Computed values

compound  symmetry  system  method  remark  result  observed
Al3 C2 Ga1 O2  Fmm2  +1.6% uniaxial strain along [010]  DFT-PBEsol  without LO-TO splitting  maximum zone-center phonon frequency (no LO-TO splitting) 802 cm^-1  -
BaBiAsO6  P312  -  r2SCAN+D3(BJ)-ATM  -  calculated minimum direct band gap 2.333 eV  -
Au3 Se2 Ta1 Te2  Cmm2  on the lattice of Ag3TaSe2Te2  DFT-HSE06  -  calculated minimum direct band gap 2.061 eV  -
F6 Ga1 Na1 Sn1  P312  -  DFT-PBEsol  -  minimum optical phonon frequency ω_min at the Γ point (imaginary modes negative) 38.61 cm^-1; orientationally averaged electronic relative permittivity εr,∞ 2.727; long-wavelength refractive index n∞ averaged over polarisation directions 1.651; birefringence n∥ − n⊥ relative to the optic axis 0.014  -
Au2 Se1  P-3m1  -  DFT-r2SCAN  -  density of electronic states g(E) within roughly 0.2 eV on either side of the Fermi level 0.511 states/eV per atom; mean carrier speed at the Fermi energy 8.960 10⁵ m/s  -
MoWTi2Si4  Pmm2  -  DFT-PBEsol  -  bulk modulus B0 179 GPa  -
Bi2Te3-type In2Te3  -  -  r2SCAN+rVV10  -  mean atomic volume 30.9 Å3/atom  In2Te3 (F-43m): volume = 35.18 Å³/atom (diffraction)
CaScNi2Al4  Amm2  on the lattice of YScNi2Al4  r2SCAN-L  -  calculated band gap 0.00 eV  -
Co3 Ga4 Ti1  P4/mmm  -  DFT-PBEsol  -  minimum optical phonon frequency ω_min at the Γ point (imaginary modes negative) 91.92 cm^-1  -
Au1 Cs1 S1  Cmcm  -  DFT-r2SCAN  -  calculated minimum direct band gap 2.372 eV  -
F6 Ni1 Pt1  R-3  -1.5% biaxial strain in the (10-10) plane  SevenNet-0 (machine-learned potential)  without LO-TO splitting  maximum zone-center phonon frequency (no LO-TO splitting) 581 cm^-1  -
Pt1 V1  P4/mmm  +1% biaxial strain in the (001) plane  HSE12s+SOC  -  calculated band gap 0.00 eV  -
In1 N4 Sc2 Y1  R-3m  -  DFT-r2SCAN  -  calculated band gap 1.11 eV  -
SnO2  P1  -  DFT-PBEsol  -  mean atomic volume 26.9 Å3/atom  SnO2 (P42/mnm): volume = 11.91 Å³/atom (diffraction)
Ag1 Al2 Li1 S4  I-4  -  DFT-HSE06  -  calculated band gap 3.90 eV  -
Pd2 Ta3  I4/mmm  +2% biaxial strain in the (001) plane  DFT-PBEsol  doubtful  total energy per atom referenced to zero strain 11.79 meV per atom  -